Computed values

HSE predicts that magnesium at the titanium position in ZnTi2N MAX phase (1 in 16) (remark: doubtful: it includes the strain energy of another functional's geometry) has a substitution energy of 1.77 eV.
BEEF-vdW predicts that nickel at the platinum position (site 1 of 2) in D022 Pt3V [I4/mmm] (1 in 24) (remark: doubtful: it includes the strain energy of another functional's geometry) has a substitution energy of 0.03 eV.
DFT-LDA predicts that neutral titanium on the tantalum site (site 2 of 2) in TiNb2Ta3C6 [P-1] (24-atom cell) has a density of states within about 0.4 eV of the Fermi level of 0.343 states/eV per atom.
GGA-PBEsol gives GaZn2Hf2 [Cmmm] an energy of formation of -0.33 eV per atom.
r²SCAN predicts that bromine at the phosphorus position in La4GePTe2 [P2/m] (1 in 4) has a substitution energy of 0.20 eV.
HSE gives TaHfSi2C4 [P3m1] a density of states within about 0.2 eV of the Fermi level of 0.335 states/eV per atom.
DFT-LDA predicts that a neutral nitrogen vacancy (site 3 of 6) in Ga2In3ScN6 [P3m1] (36-atom cell, from the pure elements) (remark: doubtful: it includes the strain energy of another functional's geometry) has a defect formation energy of 2.27 eV.
PBEsol0 predicts that a neutral antimony vacancy in TiCs2Sb2 [Ibam] (30-atom cell) has a theoretical widest gap near the Fermi level of 1.491 eV, a theoretical gap between filled and empty levels of 1.491 eV, a net spin moment of the cell of 1 μB and a largest spin moment on one atom of 1.073 μB.
HSE gives a neutral copper interstitial in Bi4Pb7Se13 [P-1] (48-atom cell) a theoretical widest gap near the Fermi level of 0.776 eV and a theoretical gap between filled and empty levels of 0.000 eV. When undoped Bi4Pb7Se13 (C2/m) is measured, the band gap is 0.23 eV (diffuse reflectance).
optPBE-vdW gives the (010) surface of In2Al2AsSb3 [P1] (8.8 Å film) (remark: doubtful: it includes the strain energy of another functional's geometry) a surface energy of 0.52 J/m².
PET-OMat-S (machine-learned potential) gives GaAuZr (110) [F-43m] (8.8 Å film) a surface energy of 1.68 J/m².
r²SCAN gives Ag5Pt3Ni [Imm2] a mean distance from Pt to its 12 nearest neighbours of 2.795 Å.
r²SCAN gives aluminum at the germanium position in Ni3CoGeSi3 [R3] (1 in 4) a substitution energy of -1.76 eV.
GGA-PBEsol gives neutral calcium on the palladium site in Pd2CaO4 [I41/a] (28-atom cell) (remark: doubtful: it relaxed to a cell whose proportions differ from the given one's by over 8%) a density of states within about 0.4 eV of the Fermi level of 0.809 states/eV per atom.
r²SCAN predicts that Sc2Sr2O5 (010) [C2/m] (8.2 Å film) has a theoretical band gap of 3.40 eV.
HSE predicts that a neutral C vacancy (next to 1 Si and 3 Ti) in TiSi2NbC4 [P3m1] (32-atom cell, from the pure elements) (remark: doubtful: it includes the strain energy of another functional's geometry) has a defect formation energy of 1.08 eV.